{"compound": "Al4PAs2Sb", "space_group": "#160", "method": "LDA", "calculated electronic band gap [eV]": 0.39}
{"compound": "ZnTe", "space_group": "P6422", "system": "-2.4% uniaxial strain along [1-100], other dimensions held", "method": "GLLB-SC", "calculated electronic band gap [eV]": 1.05, "measured": "unstrained ZnTe (F-43m): band gap 2.26 eV"}
{"compound": "Ag2ZnCd", "space_group": "I-4m2", "system": "on the lattice of Ag2ZnIn", "method": "HSE03", "calculated electronic band gap [eV]": 0.00}
{"compound": "Se", "space_group": "C2/c", "method": "r2SCAN+D3(BJ)", "calculated electronic band gap [eV]": 0.52, "measured": "Se (hexagonal selenium, P3121): band gap 1.8 eV (quoted experimental value)"}
{"compound": "Hf2CO", "space_group": "P4/mmm", "method": "r2SCAN-L", "calculated electronic band gap [eV]": 0.00}
{"compound": "In5P4Sb", "space_group": "#8", "method": "vdW-DF3-opt2", "calculated electronic band gap [eV]": 0.00}
{"compound": "Al3GaN4", "space_group": "#12", "system": "at 12 GPa", "method": "DD-RSH-CAM", "calculated electronic band gap [eV]": 5.82, "measured": "Al0.75Ga0.25N (alloy, wurtzite, P63mc): band gap 5.25 eV (film, 300 K, deep-UV photoluminescence)"}
{"compound": "F", "space_group": "#176", "system": "at 1 GPa", "method": "PBEsol+D3(BJ)", "calculated electronic band gap [eV]": 3.14}
{"compound": "KGeP", "space_group": "#156", "method": "M06-2X", "calculated electronic band gap [eV]": 3.45}
{"compound": "AlB2N3", "space_group": "#119", "system": "+1% biaxial strain in the (001) plane", "method": "LDA", "calculated electronic band gap [eV]": 3.16}
{"compound": "Rb5AgO2Te", "space_group": "P4/mmm", "method": "HSE06", "calculated electronic band gap [eV]": 2.39}
{"compound": "AlZnTi6", "space_group": "#200", "method": "HSE06", "calculated electronic band gap [eV]": 0.00}